Computed values

Task: estimate the PBEsol result for CaGaSn in P6_3/mmc, No. 194.
Answer: volumetric mass density 5.11 g/cm^3 and density of states at the Fermi energy 0.15 per eV per atom

Q: What does r2SCAN give for triclinic magnesium pyroborate?
A: The r2SCAN high-frequency relative permittivity is 2.69.

Q: What does r2SCAN give for CoMoN2 in P-6m2, No. 187?
A: The average volume per atom is 9.6 Å³/atom.

Task: estimate the r2SCAN, for the best-conducting or the mean polarisation result for BaNiGe in Pnma, No. 62.
Answer: lowest plasmon energy ħω_p (highest-conductivity or averaged polarization) 10.64 eV

Q: What does r2SCAN give for CsPd3PbTe2 in R-3m (remark: the magnetic order is undecided)?
A: The magnetization M is 0.12 μB/atom.

Task: estimate the r2SCAN result for RbNbPdAs2 in I-4m2, No. 119.
Answer: calculated bandgap energy 0.00 eV

Measurements on CsICl2 (R-3m) find a volume of 35.27 Å³/atom (diffraction).
Task: estimate the r2SCAN+rVV10 result for CsICl2 in Pnma.
Answer: average volume per atom 35.5 Å³/atom

Task: estimate the r2SCAN+rVV10, averaged at 300 K result for Rb2Hg3Se4 in C222.
Answer: average effective mass of holes 0.42 mₑ

Task: estimate the r2SCAN+rVV10 result for ScCl2 in P-3m1.
Answer: formation enthalpy -2.24 eV/atom

Task: estimate the r2SCAN+rVV10 result for ZnTi(BO3)2 in R-3, No. 148.
Answer: formation enthalpy -2.66 eV/atom

Q: What does HSE06 give for LuMg4O4N in I4/mmm, No. 139?
A: The average volume per atom is 10.5 Å³/atom.

Q: What does PBEsol give for CsHoCdTe3 in Cmcm (element: Cs)?
A: The minimum phonon frequency over Γ-point optical modes and cell-doubling zone-boundary modes (PBEsol) is 13 1/cm.

Task: estimate the AMSET in r2SCAN result for CsCl-type cesium hydride (temperature: 300, carriers: holes, doping: 19).
Answer: AMSET-calculated hole mobility μh at 300 K 117 cm2/V·s, p-type Seebeck coefficient S (10¹⁹ cm⁻³, 300 K, AMSET) 181 uV/K and AMSET power factor S²σ at optimal hole doping at 300 K 4.5 μW/(cm K²)

Task: estimate the the Hubbard-I limit (on PBEsol, with multiplets scaled to measurement) result for Ruddlesden–Popper Nd2Ti2O5S2.
Answer: f-ion oxidation state (Hubbard-I) 3 and Hubbard-I charge-transfer energy ΔCT (filled bands → f shell) 4.4 eV

Task: estimate the r2SCAN result for Cu2SiSeS2 in Imm2, No. 44.
Answer: formation enthalpy -0.49 eV/atom

Q: What does r2SCAN give for Mg5PdAl3 in P-62m?
A: The energy width of the hyperbolic regime is 0.00 eV, the chroma C* is 1, the L* value is 92, the CIE a* is 1, the b* (yellowness/blueness) is 0.00 and the lowest principal plasma energy is 5.58 eV.

Q: What does PBEsol give for Nb2Cu2SiP in P4mm, No. 99?
A: The formation enthalpy is -0.56 eV/atom.

Q: What does HSE06 give for CsMgAlF6 in Imma, No. 74?
A: The average volume per atom is 14.3 Å³/atom.

Measurements on FeS2 (Pnnm) find a highest zone-centre phonon of 455 cm⁻¹ (Raman scattering).
Task: estimate the r2SCAN result for marcasite iron disulfide in Pnnm, No. 58 (remark: without LO-TO splitting).
Answer: highest Γ-point phonon frequency 458 1/cm

Q: What does phonons alone in r2SCAN, at 300 K give for HoScB4 in Immm, No. 71?
A: The r2SCAN electron mean free path at 300 K is 10.3 nm.

Q: What does r2SCAN+rVV10 give for lithium tetrasilicate in R-3, No. 148 (remark: without LO-TO splitting)?
A: The highest Γ-point phonon frequency is 1249 1/cm.

Q: What does rev-vdW-DF2 give for antimony telluroiodide in P3m1, No. 156?
A: The magnetization M is 0.00 μB/atom.

Task: estimate the HSE06 result for Lu2SiCl2 in R-3m, No. 166.
Answer: calculated smallest direct gap 0.88 eV

Q: What does HSE06 give for La3O4Br in P4/mmm, No. 123?
A: The calculated smallest direct gap is 4.19 eV.

Task: estimate the PBEsol, fully quasi-harmonic result for NaDyPb2 in P4/mmm, No. 123.
Answer: average linear CTE at 300 K from full quasi-harmonic PBEsol calculations 21.8 ppm/K

Task: estimate the DD-RSH-CAM with spin-orbit coupling result for Ca2GaSeBr5 in P3m1, No. 156.
Answer: calculated bandgap energy 3.35 eV

Q: What does the Hubbard-I limit (on PBEsol, with multiplets scaled to measurement) give for YbGa4 in C2/m, No. 12?
A: The f-ion oxidation state (Hubbard-I) is 2.

Q: What does r2SCAN give for NaAu in P63/mmc?
A: The formation enthalpy is -0.30 eV/atom.

Q: What does phonons alone in PBEsol, at 300 K give for MoNiP2 in P6_3/mmc, No. 194?
A: The electron mean free path λ (300 K) is 11.2 nm.

Task: estimate the r2SCAN result for Li2AgCd in Fm-3m, No. 225.
Answer: formation enthalpy -0.20 eV/atom

Task: estimate the r2SCAN result for LaAu3In4 in P4/mmm.
Answer: calculated bandgap energy 0.00 eV

Q: What does r2SCAN give for PbGa2S4 in Cccm, No. 66 (temperature: 300)?
A: The Γ_4ph/Γ_total of heat-carrying phonons at 300 K (r2SCAN, BTE) is 24 % and the thermal-conductivity-weighted median phonon mean free path at 300 K from r2SCAN BTE calculations is 4.7 nm.